SnO2 in P3221 was studied in DFT (PBE), where its volume equals 18.5 Å³ per atom. In experiments on SnO2 (P42/mnm), the volume is 11.92 Å³/atom (diffraction).
Within DFT (PBEsol), RuRh(100) in C2 (12.6 Å thick film) is found to have a surface energy σ of 3.19 J m-2.
GaSc2InO6 in R3 was studied in MACE-MPA-0 (machine-learned potential), where its Debye temperature derived from elastic moduli equals 545.9 K.
A thin (001)-oriented layer of CoAl6 (~13 Å thick, outermost Al replaced by Cu) was studied in r2SCAN meta-GGA, where its computed energy band gap equals 0.00 eV.
A sheet of Bi2Sb2SeTe5 was studied in DFT (PBE) (remark: doubtful), where its electron affinity χ equals 4.10 eV.
Within MS2, a two-dimensional (2D) nanosheet of GeBiSbTe4 in R3m (1 monolayer) is found to have a computed lowest direct bandgap of 0.962 eV. When bulk GeBiSbTe4 (trigonal, R-3m) is measured, the band gap is 0.2 eV.
Within DFT (PBEsol), substitutional Al on the Ge site in BaPbGe2O6 in P4/mmm (12.5% Al substitution) is found to have a N(E) within ~0.4 eV of E_F of 0.156 states/eV per atom.
A two-dimensional (2D) nanosheet of ordered Sb2S2.5Se0.5 in Cm (2L) was studied in HSE06@PBE, where its computed energy band gap equals 0.68 eV.
Within DFT (PBEsol), cadmium diphosphide (CdP2) in I4122 is found to have a formation energy per atom of -0.11 eV/atom.
Within PBE+D3(BJ), a thin (100)-oriented layer of Mg3H2Cl4 (thickness ≈ 7 Å, indices referred to the ordered cell, Br substituted for the outermost Cl) is found to have a computed energy band gap of 4.15 eV.
The (010) surface of orthorhombic NiGe in Pnma (6.9 Å film) was studied in RPBE, where its N(E) within ~0.4 eV of E_F equals 0.587 states/eV per atom.
A neutral Ti vacancy (site 1 of 3) in TaTi3Si4 in Pmmm (32-atom supercell) was studied in DFT (PBE), where its mean outward displacement of first-shell atoms from the defect site equals -0.086 Å and its largest host-atom relaxation distance equals 0.156 Å.
Within PBE+D3, a two-dimensional (2D) nanosheet of SnCuO2 in P4mm (1 monolayer) (remark: doubtful: it includes the strain energy of another functional's geometry) is found to have a formation energy per atom of -0.65 eV/atom.
A neutral Sc-on-Al antisite (site 4 of 7) in ScAl7N8 in Pm (32-atom cell, from the pure elements) was studied in DFT-LDA (remark: doubtful: it includes the strain energy of another functional's geometry), where its E_f equals -0.48 eV.
ordered Ta0.5Nb0.5C(11-20) in P-6m2 (11.0 Å thick film) was studied in DFT (PBEsol), where its E_vac − E_F equals 3.98 eV.
Sn2Ge2Se2TeS in Pm was studied in rVV10, where its ρ_calc equals 5.228 g/cc, its nearest-neighbor distance averaged over all atoms equals 2.688 Å, its a equals 4.766 Å, its unit-cell parameter b equals 4.099 Å, its lattice parameter c equals 11.38 Å and its β angle of the conventional unit cell equals 90.18 °.